Simulation summary

A (110)-oriented slab of silicon(IV) oxide (ca. 12 Å thick, outermost oxygen exchanged for sulfur) was studied in HSE06@PBE, where its calculated electronic band gap equals 4.3 eV. NbWS2Se2 (Cm) was studied in PBE+D3(BJ), where its mean atomic volume equals 19 Å^3/atom. A sheet of beta-GaSe (P63/mmc) (2 layers) was studied in PBE+D3(BJ), where its E_vac − E_VBM equals 5.5 eV. When GaSe (phase not stated) is measured, the ionisation energy is 5.4 eV. A neutral I monovacancy in antimony(III) iodide (P-31m) (24-atom simulation cell) was studied in revPBE+D3(BJ), where its calculated maximum bandgap in the neighbourhood of the Fermi energy equals 0.593 eV and its calculated energy separation between the highest filled and lowest empty states equals 0.100 eV. When undoped SbI3 (R-3) is measured, the band gap is 2.2 eV. A (111) film of Ta (about 10 Å thick, with Nb for the outermost Ta) was studied in DFT (PBEsol), where its work function Φ equals 3.8 eV. The neutral Li interstitial in rhombohedral graphite (carbon) (32-atom supercell at -0.75% (0001) epitaxial strain) was studied in rev-vdW-DF2, where its maximum displacement of a host atom from its unrelaxed position equals 0.237 Å. CaAg (Cmcm) was studied in MACE-MPA-0 (machine-learned potential), where its enthalpy of formation equals -0.3 eV atom⁻¹. Experimentally, CaAg (Cmcm) has a formation enthalpy of -56 kJ/mol (alpha-TlI type, solution calorimetry). Co4Cu3Ag (P-6m2) was studied in PET-OMat-S (machine-learned potential), where its mean atomic volume equals 12 Å^3/atom. NaLiH2 (P4/mmm) was studied in DFT-LDA, where its calculated electronic band gap equals 3.4 eV. Within DFT (PBEsol), neutral In on the Sb site in In2AsSb (P-4m2) (32-atom supercell, elemental reference states) (remark: doubtful: it includes the strain energy of another functional's geometry) is found to have a defect formation enthalpy ΔH_f of 1.3 eV. N on the S site (site 1 of 3) in Mo4S3Se5 (P3m1) (1 in every 9 substituted) was studied in GFN1-xTB (tight binding) (remark: doubtful: it relaxed to a cell whose proportions differ from the given one's by over 8%), where its calculated energy separation between the highest filled and lowest empty states equals 0.000 eV. The (1 0 0) face of NbW (Cmmm) (9.6 Å thick film) was studied in DFT (PBEsol), where its surface energy γ equals 3.7 J/m². La substituting for Th in ThSc3As4 (Pm-3m) (1 in 4) was studied in TPSS (remark: doubtful: it includes the strain energy of another functional's geometry), where its ΔE_sub equals -0.1 eV. Within r2SCAN meta-GGA, Co3Ni3Sn4Te2S2 (Cm) is found to have a mean atomic volume of 17 Å^3/atom. Within r2SCAN meta-GGA, the (0 0 1) face of La4Y2O9 (C2/m) (8.8 Å thick film) (remark: doubtful: it includes the strain energy of another functional's geometry) is found to have a surface energy γ of 0.7 J/m². O on the P site in Cu2HfP2 (P-3m1) (1 in every 12 substituted) was studied in SCAN, where its density of states within about 0.4 eV of the Fermi energy equals 0.165 states/eV per atom. The (1 1 0) face of NiAgCu2Al2 (P4mm) (6.4 Å thick film) was studied in AM05 (remark: doubtful), where its density of states within about 0.2 eV of the Fermi energy equals 0.380 states/eV per atom. Within HSE06@PBE, a two-dimensional crystal of beta-H2CdO2 (number of layers: 4) is found to have an EA of 2.1 eV. Within DFT (PBE), the (11-20) face of InGaBAs3 (P3m1) (7.9 Å thick film) is found to have an E_vac − E_VBM of 4.8 eV. The (110) surface of LaB5P (P4mm) (11.9 Å film) was studied in DFT (PBE), where its avg. NN distance r_NN equals 1.892 Å and its minimum nearest-neighbour distance equals 1.635 Å. Bi on the Ta site (3-fold site) in Ta2NbN3 (P-6) (25% Bi-doped) was studied in DFT (PBEsol), where its density of states within about 0.4 eV of the Fermi energy equals 0.254 states/eV per atom. A neutral Sc monovacancy (site 2 of 2) in Sc4YN5 (C2/m) (50-atom simulation cell) was studied in r2SCAN meta-GGA, where its mean outward NN displacement Δr around the defect equals 0.175 Å and its maximum displacement of a host atom from its unrelaxed position equals 0.220 Å. In2Hf2O7 (C2/m) was studied in vdW-DF2, where its mean atomic volume equals 16 Å^3/atom. PbSnO2 (P4mm) was studied in DFT-LDA, where its calculated minimum vertical band gap equals 1.828 eV.